DFT results

potassium dititanate (C2/m, No. 12) by r²SCAN → K0 69 GPa
hafnium triselenide (P2_1/m, No. 11) by optB86b-vdW → net magnetization 0.00 Bohr magnetons per atom
SrSn3O2F10 (C2/m) by r²SCAN → net magnetization 0.00 Bohr magnetons per atom
rutile stannic oxide (210) (P4_2/mnm, No. 136) by r²SCAN → surface energy 1.61 J/m²
cubic vacancy-ordered double perovskite rubidium hexaiodostannate(IV) by r²SCAN → K0 11 GPa
lithium titanosilicate (Pnma, No. 62) by PBE0 → net magnetization 0.00 Bohr magnetons per atom
SmNi2Ge2 (I4/mmm, No. 139) by r²SCAN → mass density 8.40 g/cm³, E_hull (compound itself excluded from the hull) -46 meV atom⁻¹, density of states at the Fermi energy 0.64 per eV per atom
Zr2Fe3Ge (10-12) (P6_3/mmc, No. 194) by r²SCAN → work function 3.41 eV
hafnium dioxide (P-3m1, No. 164) by r²SCAN → mass density 8.00 g/cm³, E_hull (compound itself excluded from the hull) 293 meV atom⁻¹, cohesive energy Ec 7.52 eV atom⁻¹ [measured: HfO2 (phase not stated): cohesive energy = 7.815 eV per atom (heats of formation); HfO2 (tetragonal, P42/nmc): density = 10.1 g/cm³]
Fe4Zn5 (I4/mmm, No. 139) by r2SCAN+DMFT at 600 K with a fixed double counting → relative resistivity variation (assumed scattering rate 1/τ → 0.1/τ) 5 %, paramagnetic PF (DMFT, 600 K) 0.3 μW/(cm K²), electronic contribution to the thermal conductivity of the paramagnetic phase at 600 K (DMFT) 9.4 W/m·K
ZrTi2 (P6/mmm, No. 191) by r²SCAN → largest atom-resolved magnetic moment 0.77 μB, Js 0.00 T, abs((N_↑ − N_↓)/(N_↑ + N_↓)) at EF 0.00 %, energy of the lowest non-ferromagnetic order relative to the ferromagnetic state -16 meV per magnetic atom
pyrochlore neodymium zirconium oxide by r²SCAN → heat of formation -3.75 eV atom⁻¹ [measured: formation enthalpy = -967.24 kcal/mol (298 K)]
Ba8Bi4O3 (C2, No. 5) by r2SCAN+rVV10 → heat of formation -1.74 eV atom⁻¹
MnHfI6 (P-31c, No. 163) by r2SCAN+rVV10 → net magnetization 0.00 Bohr magnetons per atom
InGaS3 (Cmc2_1, No. 36) by r2SCAN+rVV10 → shear modulus 18 GPa, elastic modulus (E) 48 GPa
ordered Hg0.2Cd0.8Te (R3m, No. 160) by r²SCAN → clamped-ion permittivity ε∞ computed with the r2SCAN functional 8.78
ScV2O6 (Cm, No. 8) by r2SCAN+U → largest atom-resolved magnetic moment 0.70 μB, Js 0.12 T, energy of the lowest non-ferromagnetic order relative to the ferromagnetic state 2 meV per magnetic atom
Li11TiAs5 (Cm, No. 8) by HSE → calculated minimum direct band gap 1.40 eV, calculated band gap including spin-orbit coupling 1.07 eV
MgFeGeO4 (Pnma, No. 62) by r2SCAN+U → K0 128 GPa
hexagonal Mn5Si3 (P6_3/mcm, No. 193) by r²SCAN → cell volume per atom 12.6 Å^3/atom [measured: volume = 12.38 Å³/atom (diffraction)]
GaAl2N3 (Cmc21), temperature: 300, grain: 20 by Boltzmann equation in r2SCAN → κl,avg (300 K, phonon BTE, r2SCAN) 111.33 W/m·K, smallest eigenvalue of the κL tensor at 300 K (r2SCAN-BTE) 105.68 W/m·K, lattice thermal conductivity anisotropy ratio κ_max/κ_min at 300 K (BTE, r2SCAN) 1.11, r2SCAN Boltzmann-equation mean phonon linewidth relative to frequency at 300 K 0.28 %, ratio of coherence conductivity κc to total lattice thermal conductivity κL at 300 K (BTE with the r2SCAN functional) 0.18 %, isotropically averaged lattice contribution to the thermal conductivity for a crystallite size of 20 nm at 300 K (DFT, r2SCAN) 11.85 W/m·K
monoclinic monocalcium gallate by r2SCANh → heat of formation -2.47 eV atom⁻¹
TbNiGe (Pnma) by r²SCAN → cell volume per atom 17.7 Å^3/atom
ordered CuAlTe0.5Se1.5 (C2, No. 5) by a thermal average over PBEsol's bands (fitted to HSE06's, with spin-orbit coupling) → conductivity effective mass of holes from the HSE06 band structure 0.762 m_0
Ho2C2Te (C2/m, No. 12), temperature: 300 by Boltzmann equation in r2SCAN (remark: without scattering by electrons; metallic, and in good metals electrons carry most of the heat; the lattice part leaves out scattering by electrons, so may be too high) → average κL (r2SCAN, 300 K) 6.71 W/m·K, smallest eigenvalue of the κL tensor at 300 K (r2SCAN-BTE) 5.99 W/m·K, lattice thermal conductivity anisotropy ratio κ_max/κ_min at 300 K (BTE, r2SCAN) 1.26
Sc3Ni3Al (Cmcm, No. 63) by anisotropic Eliashberg theory in r2SCAN → Tc within anisotropic Migdal-Eliashberg theory at the r2SCAN level 0.0 K
K2NaAlP2 (Ibam, No. 72) by r²SCAN → cell volume per atom 25.2 Å^3/atom
Cs6RbS (C2/c) by r²SCAN → K0 2 GPa
La2OS2 (100) (P2_1/c, No. 14) by r²SCAN → surface energy 0.80 J/m²
tetragonal praseodymium vanadate (I4_1/amd, No. 141) by derived from first-order quasi-harmonic phonons in HSE06 (with r2SCAN's k-mesh correction) → adiabatic-to-isothermal elastic relaxation strength at 300 K with the HSE06 hybrid functional 2.90 parts per thousand
InGa3O6 (Cm) by DD-RSH-CAM with spin-orbit coupling → calculated excess of the smallest direct bandgap over the fundamental bandgap at the DD-RSH-CAM level 0.31 eV
Sn2As2Te5 (Cm), (101) surface by r2SCAN+rVV10 → surface energy 0.37 J/m²